ZrSeTe (P3m1), sheet, 2 layers by DFT-LDA -> density of electronic states g(E) within roughly 0.2 eV on either side of the Fermi level 0.272 states/eV per atom
TaB₂, (112̄0) slab, ≈9-Å-thick layer by GGA-PBEsol -> density of electronic states g(E) within roughly 0.2 eV on either side of the Fermi level 0.281 states/eV per atom
WGeSi (Cmcm) by GGA-PBE -> density of electronic states g(E) within roughly 0.2 eV on either side of the Fermi level 0.171 states/eV per atom, Hill shear modulus 159.8 GPa, Young's modulus (Voigt–Reuss–Hill average) 376.6 GPa, Hill-averaged Poisson ratio 0.178, polycrystalline longitudinal sound velocity 6.141 km/s, transverse elastic wave velocity in the polycrystal 3.842 km/s
Cu, (111)-oriented surface, film thickness 10.3 Å by DFT-LDA -> density of electronic states g(E) within roughly 0.2 eV on either side of the Fermi level 0.314 states/eV per atom
L10 NiFe by GGA-PBEsol -> density of electronic states g(E) within roughly 0.2 eV on either side of the Fermi level 0.620 states/eV per atom, ⟨v_F⟩ 4.495 10⁵ m/s, spin polarization P close to the Fermi level -34.44 %, largest local spin magnetic moment μ_spin 2.558 μB; vs measured: NiFe (alloy, Fm-3m): ordered moment 2.6 μB (for Fe, neutron diffuse scattering)
TiRuSi (Pnma, No. 62), (001)-oriented surface, film thickness 14.5 Å by GGA-PBE -> density of electronic states g(E) within roughly 0.2 eV on either side of the Fermi level 0.830 states/eV per atom
NbWGe₂Si₂ (C2/m, No. 12), (100)-oriented surface, film thickness 4.1 Å by GGA-PBEsol -> density of electronic states g(E) within roughly 0.2 eV on either side of the Fermi level 0.875 states/eV per atom
Ti₄NbN₅ (Immm, No. 71) by GGA-PBEsol -> density of electronic states g(E) within roughly 0.2 eV on either side of the Fermi level 0.425 states/eV per atom